[GGA-PBEsol] cubic Ga4N3P (P-43m), biaxially strained by +2% in the (111) plane: average volume per atom = 13.7 A^3/atom
[GGA-PBEsol] cubic BaCd4La (F-43m), uniaxial [001] strain of -0.75%: average volume per atom = 26.6 A^3/atom
[r2SCAN meta-GGA] monoclinic Ge4Si4TaTi3 (C2): average volume per atom = 15.0 A^3/atom
[GGA-PBE] TiAs (Fm-3m), -4.5% biaxial strain in the (001) plane: average volume per atom = 16.1 A^3/atom
[RPBE] trigonal Be3SSe5Zn3 (P3m1): average volume per atom = 20.3 A^3/atom
[PET-MAD-S 1.6 (machine-learned potential)] tetragonal GeN8Si5 (I-4): average volume per atom = 9.8 A^3/atom
[PET-MAD-S 1.6 (machine-learned potential)] MoSi2-type Ti2Zn (remark: doubtful: it relaxed to a cell whose proportions differ from the given one's by over 8%): average volume per atom = 16.2 A^3/atom
[DFT-LDA] hexagonal tungsten disilicide (WSi2) (P6/mmm): average volume per atom = 13.5 A^3/atom [observed: WSi2 (I4/mmm): volume 13.48 Å³/atom (diffraction)]
[GFN1-xTB (tight binding)] orthorhombic MoNbReS8W (Pmm2), biaxially strained by +2% in the (010) plane (remark: doubtful: it relaxed to a cell whose proportions differ from the given one's by over 8%): average volume per atom = 17.3 A^3/atom
[GGA-PBEsol] TlCrF3 (Pm-3m): average volume per atom = 14.4 A^3/atom
[SevenNet-l3i5 (machine-learned potential)] orthorhombic NbO6Rb2Ta (Pmm2): average volume per atom = 14.1 A^3/atom
[GGA-PBE] orthorhombic N3Nb2Ti (Immm), uniaxial [001] strain of -2%: average volume per atom = 10.3 A^3/atom